rhombohedral TaNbCN(11-20) (#160) (t_film = 6.3 Å) was studied in DFT-PBEsol, where its surface formation energy equals 3.02 J m-2.

Within DFT-r2SCAN, monoclinic Zr2TiSi3O12 (#3) (remark: doubtful: it includes the strain energy of another functional's geometry) is found to have an alloy formation enthalpy from the P2 parent compounds TiSiO4 and ZrSiO4 of -19.52 meV atom⁻¹.

thortveitite-type In2Si2O7 was studied in DFT-PBE, where its cell parameter a equals 6.720 Å, its cell length b equals 8.753 Å and its unit-cell parameter c equals 4.765 Å. As measured, In2Si2O7 (C2/m) has a = 6.626, b = 8.604, c = 4.707 Å (single crystal, 300 K, single-crystal X-ray diffraction, on the paper's own axes).

monoclinic ordered Hf0.6Zr0.4(001) (#12) (t_film = 14.5 Å) was studied in DFT (LDA), where its computed band gap Eg equals 0.00 eV.